Crystal; Space group; Case; Theory; Remark; Calculated bandgap energy [eV]; observed
monoclinic Na2Cu2ZrS4(001) surface; C2/m, no. 12; 19.5 Å film; HSE12s; doubtful: the run may have ended in a false, metastable or unconverged electronic or spin state; 0.91; -
tetragonal Nb6WPd(100) surface; I4/mmm, no. 139; 9.2 Å film; r²SCAN; -; 0.00; -
Hf2MoIn; P4/mmm; (110) surface, 9.7 Å film; r²SCAN; -; 0.00; -
monoclinic BaCaZn(110) surface; C2/m, no. 12; 8.5 Å film; WC; -; 0.00; -
SrCrMn2F8; Cmmm; -; r2SCAN+rVV10; not the ground state; 0.96; -
hexagonal palladium monotelluride(11-20) surface; -; 6.2 Å film; r2SCAN+rVV10; -; 0.00; bulk PdTe (P63/mmc): band gap 0 eV (a metal, no gap)
V3Cr2Ru; P4/mmm; (110) surface, 6.2 Å film; HSE; -; 0.00; -
AlN; F-43m; -; AM05; -; 3.20; band gap 5.34 eV (zinc blende, indirect)